Computed values

bixbyite In2O3 (Ia-3, No. 206), (001) in-plane biaxial strain of +2.4%, no out-of-plane cell relaxation; DFT (PBEsol) (remark: without LO-TO splitting); ω_max(Γ) 556 cm⁻¹; vs lab value: In2O3 (Ia-3): highest zone-centre phonon 636 cm⁻¹ (at 10 K, by Raman spectroscopy, on a single crystal)
TaAl (P21/m, No. 11); PET-OMAD-S (machine-learned potential); G_Hill 62.32 GPa; polycrystalline Young's modulus (Hill) 164.8 GPa; polycrystalline Poisson's ratio ν (Hill average) 0.322; polycrystalline longitudinal sound velocity 4.737 km/s; transverse elastic wave velocity in the polycrystal 2.427 km/s; θD from the mean sound velocity 319.1 K
GaAl3Sb3As (Pmm2, No. 25), (100) in-plane biaxial strain of +1.5%, no out-of-plane cell relaxation; r2SCAN meta-GGA; strain energy 5.469 meV/atom; average of the two in-plane principal stresses (tension taken as positive) 2.046 GPa
La2Ru3Mn (R-3m, No. 166); DFT (PBEsol); transverse elastic wave velocity in the polycrystal 1.325 km/s; θD from the mean sound velocity 171.1 K
CrSnS2 (R-3m); MACE-MPA-0 (machine-learned potential) (remark: not the ground state); second-order elastic constant C44 1.47 GPa; polycrystalline Poisson's ratio ν (Hill average) 0.407; polycrystalline longitudinal sound velocity 3.859 km/s; transverse elastic wave velocity in the polycrystal 1.530 km/s; θD from the mean sound velocity 184.3 K
ReB2 (R-3m), -0.8% biaxial strain in the (10-10) plane; PET-OMAD-S (machine-learned potential); frequency of the lowest Γ-point optical mode (negative values denote imaginary frequencies) 93.54 cm⁻¹
TiSi3C4 (Amm2), -1% biaxial strain in the (001) plane; GFN1-xTB (tight binding); theoretical direct band gap 1.032 eV
Ti4SiC2S (P-6m2, No. 187); r2SCAN meta-GGA; average DOS within approximately ±0.2 eV of the Fermi level 0.363 states/eV per atom